Calculated properties

Calculations on wurtzite mercury telluride with PET-OMat-S (machine-learned potential) yield a volume of 37.0 Å³ per atom. As measured, HgTe (F-43m) has a volume of 33.85 Å³/atom (diffraction).
Calculations on fluorite hafnium dihydride (space group Fm-3m, cubic) with DFT-PBEsol yield a volume of 8.6 Å³ per atom. In experiments on HfH2 (I4/mmm), the volume is 8.77 Å³/atom (diffraction).